| crystal | symmetry | case | expt. | theory | result |
|---|---|---|---|---|---|
| monoclinic Na6CdSn2 | No. 12 | -3% biaxial strain in (100), no Poisson relaxation | - | r2SCAN | density of states within about 0.2 eV of the Fermi level 0.105 states/eV per atom; energy relative to the unstrained cell 8.652 meV/atom; mean in-plane stress, positive in tension -1.502 GPa |
| tetragonal Cu2CdHfSe4 | No. 121 | uniaxially strained by -0.5% along [001] | - | DD-RSH-CAM | calculated smallest direct gap 2.457 eV |
| YP | Pm-3m | - | YP (Fm-3m): volume = 22.69 Å³/atom (diffraction) | PET-OMat-S (machine-learned potential) | volume 21.0 Å³ per atom |
| trigonal Ni2Co4Al3 | No. 164 | - | - | HSEsol | volume 11.5 Å³ per atom |